DFT results

With DFT (LDA), we obtain for Ru₂NiCu [Cm, monoclinic] a mean distance from the Ru site to its 12 nearest neighbours of 2.575 Å.

With GFN1-xTB (tight binding), we obtain for Al₄SbAs₃ [P4̄3m, cubic] ((001)-plane biaxial strain: -0.75%) an energy relative to the unstrained cell of 0.582 meV/atom and a mean in-plane stress, positive in tension of -0.575 GPa.

Calculations on HgZn₃Se₂Te₂ [Pmm2, orthorhombic] ([100] axis strained uniaxially by +0.5%) with PET-MAD-S 1.6+D3(BJ) (machine-learned potential) (remark: without LO-TO splitting) yield a top optical phonon of 215 cm⁻¹.

With DFT-PBE, we obtain for Co₂CS [Pmn2₁, orthorhombic] ((010)-plane biaxial strain: -1.5%) (remark: doubtful) a lattice constant c of 5.138 Å and a strain normal to the (010) plane of 1.460 %.

With MACE-MPA-0 (machine-learned potential), we obtain for Ga₃AsSb₂ [I4̄m2, tetragonal] an elastic constant C44 of 38.07 GPa.

With MACE-MPA-0 (machine-learned potential), we obtain for NbTaN₂ [P6̄m2, hexagonal] a shear modulus (Hill average) of 177.1 GPa, a Young's modulus (Hill average) of 453.0 GPa, an elastic constant C11 of 634.0 GPa, an elastic constant C12 of 244.4 GPa, an elastic constant C13 of 201.8 GPa and an elastic constant C33 of 526.0 GPa.

Calculations on YScV₂Si₄S₄ [I4mm, tetragonal] ((001)-plane biaxial strain: +2.4%) with DFT-PBEsol yield a density of states within about 0.4 eV of the Fermi level of 0.473 states/eV per atom, an energy relative to the unstrained cell of 14.12 meV/atom and a mean in-plane stress, positive in tension of 5.958 GPa.

With DFT-PBE, we obtain for MgAgZnSn [F-43m] a density of states within about 0.2 eV of the Fermi level of 0.454 states/eV per atom and a mean Fermi velocity of 10.66 10⁵ m/s.

Calculations on γ-MgH2 [Pbcn] with SevenNet-l3i5 (machine-learned potential) yield a volume of 10 Å³ per atom. Experiment gives MgH2 (P42/mnm) a volume of 10.27 Å³/atom (diffraction).

With DFT-PBEsol, we obtain for Ga₃AlAs₄ [P1, triclinic] (Cm ordering, 42% unlike pairs) a theoretical band gap of 0.6 eV. As measured, Ga0.75Al0.25As (alloy, F-43m) has a band gap of 1.81 eV (film, 300 K, direct, reflectivity).

With SevenNet-0 (machine-learned potential), we obtain for La₂ScFeO₆ [P6̄m2, hexagonal] (remark: not the ground state; without LO-TO splitting) a top optical phonon of 675 cm⁻¹.

Calculations on Pb₂HfRuO₆ [P4/mmm, tetragonal] (at p = 9 GPa) with MACE-MPA-0 (machine-learned potential) yield a volume of 13 Å³ per atom.

With DFT (LDA), we obtain for Chevrel Mo₆LiS₈ a volume of 17 Å³ per atom.

Calculations on Hf₃Zr₃Al₆C₁₀ [P3m1, trigonal] ((112̄0)-plane biaxial strain: +3%) with DFT-r2SCAN yield a volume of 13 Å³ per atom.

With DFT (LDA), we obtain for Sn₇Ge [Cm, monoclinic] a density of states within about 0.2 eV of the Fermi level of 0.092 states/eV per atom.

With DFT-PBE, we obtain for PbB2GeO6 [R-3] a lattice constant a of 4.846 Å, a lattice constant c of 16.86 Å, a density of 5.775 g/cm³, a mean distance to the nearest neighbour of 1.561 Å, a shortest distance from B to its first shell of neighbours of 1.386 Å and a longest distance from B to its first shell of neighbours of 1.386 Å.